Simulation summary

[MACE-MPA-0 (machine-learned potential)] FeMoTi2 (P2/m), uniaxial strain ε = +1% along [001]: total energy per atom referenced to zero strain = 0.608 meV per atom, applied uniaxial stress (σ > 0 for tension) = 1.312 GPa
[MACE-MPA-0 (machine-learned potential)] Fe2CoPd (P4/mmm), +1.6% uniaxial strain along [100]: total energy per atom referenced to zero strain = 0.896 meV per atom, applied uniaxial stress (σ > 0 for tension) = 1.343 GPa
[PBEsol] ordered Ga0.5Al0.5P0.5As0.5 (Pmm2), biaxial ε_∥ = +1%, (001) plane: volume = 21.7 Å³ per atom
[GLLB-SC] antiperovskite BiCa3N (Pm-3m): hole effective mass m_h* harmonically averaged over directions = 0.189 m_e
[r2SCANh] PPbS3 (P21/c), with the lattice vectors of PbPSe3: calculated smallest direct gap = 3.495 eV; vs lab value: unstrained PPbS3 (P21/c): band gap = 2.6 eV
[PBE] KSbO3 (R-3): K_0 = 63 GPa
[GLLB-SC] HgPbS3Zn (P3m1): average electron effective mass = 0.23 m_e
[r2SCAN] Ga2InN3 (I-4m2): calculated band gap = 1.12 eV
[PBE+D4] antifluorite Li2Te: hole effective mass m_h* harmonically averaged over directions = 0.456 m_e, G_Hill = 19.55 GPa, E_VRH = 47.63 GPa, elastic constant C11 = 49.29 GPa, elastic constant C12 = 17.57 GPa
[LDA] RuB2 (Pmmn): calculated band gap = 0.00 eV; vs lab value: band gap = 0 eV (a metal, no gap)
[PBEsol+D3(BJ)] cubic CdF2, biaxial ε_∥ = -3.6%, (001) plane: volume = 12.2 Å³ per atom; vs lab value: unstrained CdF2 (Fm-3m): volume = 13.03 Å³/atom (diffraction)
[SevenNet-0 (machine-learned potential)] In3Lu (Pm-3m) (remark: without LO-TO splitting): top zone-centre optical mode = 88 cm⁻¹